Computed values

In experiments on ScIr2 (Fd-3m), the volume is 16.53 Å³/atom (diffraction). When cubic Laves phase ScIr2 is calculated with SCAN, the atomic volume is 16 Å3/atom. We ran revTPSS on spinel CdIn2O4 and found that its E_f is -1.5 eV atom⁻¹. Experiment gives PbVO3Cl (Pnma) a = 10.022, b = 5.288, c = 7.171 Å (single crystal, 153 K, single-crystal X-ray diffraction, on the paper's own axes). When PbVO3Cl in No. 62 is calculated with r2SCAN, the cell parameter a is 10.195 angstrom, the lattice constant b is 5.273 angstrom and the unit cell dimension c is 7.188 angstrom. Experimentally, Zn3As2 (P42/nmc) has a = 8.34, c = 11.78 Å (D5_9 type). When zinc arsenide (Zn3As2) in No. 137 is calculated with r2SCAN, the cell parameter a is 8.316 angstrom and the unit cell dimension c is 11.736 angstrom. When Ni2SiO4 in No. 227 is calculated with PBE+U (remark: in its own antiferromagnetic order), the magnetic moment is 0.0 μ_B/atom. In experiments on Ga2S3 (γ, F-43m), the zone-centre LO phonon is 10.8 THz (298 K, infrared reflectivity). When alpha′-Ga2S3 in No. 9 is calculated with PBEsol, harmonic, on the crystal relaxed again in that, the highest phonon frequency as q → 0 including the nonanalytic term is 418 1/cm. As measured, AuGa2 (Fm-3m) has a = 6.07 Å (fluorite type (C1)). We ran rVV10 on fluorite-type AuGa2 and found that its cell parameter a is 6.307 angstrom. When AgI (P63mc) is measured, the band gap is 2.8 eV (wurtzite, 300 K). We ran PBE+D3 on beta-AgI and found that its calculated energy gap is 1.4 eV. We ran r2SCAN+D3 on Zr2InC MAX phase and found that its E_f is -0.8 eV atom⁻¹. Measurements on LaB6 (Pm-3m) find a bulk modulus of 163.2 GPa (single crystal, 300 K, derived from measured elastic constants, sound velocity). We ran BEEF-vdW on lanthanum boride (LaB6) in No. 221 and found that its bulk modulus is 173 GPa. Experiment gives KBr (Fm-3m) a static permittivity of 4.9 (B1, 100 Hz to 10 GHz). When rock-salt KBr in Fm-3m is calculated with B3LYP, the static dielectric constant is 6. Experiment gives Cs5P5Se12 (P-4) a volume of 33.46 Å³/atom (292 K, diffraction). We ran PBE on Cs5P5Se12 in No. 81 and found that its atomic volume is 36 Å3/atom. Measurements on NbN (Fm-3m) find a shear modulus of 165 GPa (Voigt average of elastic constants measured by neutron scattering), a Young's modulus of 400 GPa (sound velocity), a Poisson's ratio of 0.26 (sound velocity), a C11 of 608 GPa (295 K, neutron scattering) and a C12 of 134 GPa (295 K, neutron scattering). When cubic NbN is calculated with B3LYP, the rigidity modulus μ of the isotropic aggregate is 129 GPa, the isotropic Young's modulus is 340 GPa, the ν (polycrystalline) is 0.320, the C11 is 636 GPa, the C12 is 153 GPa and the C13 is 153 GPa. Measurements on TaCl4 (C2/m) find a = 11.898, b = 6.775, c = 8.145 Å (diffraction cell quoted from ICSD 402406, on the paper's own axes). We ran r2SCAN0 on tantalum chloride (TaCl4) in No. 12 and found that its cell parameter a is 12.265 angstrom, its lattice constant b is 6.758 angstrom, its unit cell dimension c is 8.423 angstrom and its interaxial angle β is 131.33 °. Experimentally, Gd5Si3 (P63/mcm) has a volume of 25.19 Å³/atom (diffraction). When gadolinium silicide (Gd5Si3) in No. 193 is calculated with r2SCAN+D3, the atomic volume is 25 Å3/atom. When orthorhombic Cd2SnO4 is calculated with HSE06, the calculated energy gap is 2.1 eV. When post-perovskite CaIrO3 is calculated with r2SCAN+rVV10, the E_f is -2.0 eV atom⁻¹. Experimentally, InN (P63mc) has a formation enthalpy of -4.8 kcal/mol (298 K). When wurtzite InN in P63mc is calculated with HSEsol, the E_f is 0.0 eV atom⁻¹. We ran r2SCAN on LaNi in Cmcm and found that its cohesive energy is 4.56 eV atom⁻¹. When cesium indium telluride (CsInTe2) in No. 15 is calculated with optB86b-vdW, the calculated lowest direct bandgap is 1.38 eV. When La3CuGeSe7 in No. 173 is calculated with optB88-vdW, the E_f is -1.5 eV atom⁻¹. We ran r2SCAN+D3 on Ba5Ta4O15 in P-3m1 and found that its E_f is -3.4 eV atom⁻¹. In the lab, ZrRh3 (Pm-3m) shows a volume of 15.06 Å³/atom (diffraction). When L12 ZrRh3 is calculated with SCAN, the atomic volume is 15 Å3/atom. Experiment gives PbSe (Fm-3m) a volume of 28.71 Å³/atom (diffraction). When rock salt PbSe in No. 225 is calculated with revTPSS, the atomic volume is 29 Å3/atom. Experiment gives BeCl2 (Ibam) a formation enthalpy of -117.1 kcal/mol (α', direct combustion of elements). We ran LAK on alpha-BeCl2 in No. 72 and found that its E_f is -1.7 eV atom⁻¹. As measured, BaIrO3 (9R, C2/m) has a saturation moment per atom of 0.006 μB (single crystal, weak ferromagnetism, approximate, below Tc). When BaIrO3 in Pm-3m is calculated with rev-vdW-DF2, the magnetic moment is 0.0 μ_B/atom. Measurements on AlN (P63mc) find a band gap of 5.9 eV (hexagonal, 293 K). We ran B3LYP on w-AlN and found that its calculated lowest direct bandgap is 6.12 eV. When gillespite (BaFeSi4O10) is calculated with rev-vdW-DF2, the spin moment of iron is 3.32 μ_B. As measured, Bi2Ga4O9 (Pbam) has a bulk modulus of 102 GPa (synchrotron powder XRD in diamond anvil cell). We ran MS2 on mullite-type Bi2Ga4O9 and found that its bulk modulus is 96 GPa. We ran r2SCAN+D3 on molybdenum fluoride (MoF5) in No. 12 (remark: D3 may have made this false) and found that its spin moment of molybdenum is 0.47 μ_B. When orthorhombic Al2W3O12 is calculated with HSEsol (remark: the highest of several in any direction), the νLO(Γ) is 1089 1/cm. In the lab, BaIn2O4 (P21/c) shows a band gap of 2.8 eV (monoclinic, powder, diffuse reflectance). We ran LC-ωPBE on barium indium oxide (BaIn2O4) in No. 14 (using the r²SCAN-relaxed structure) and found that its calculated energy gap is 7.9 eV.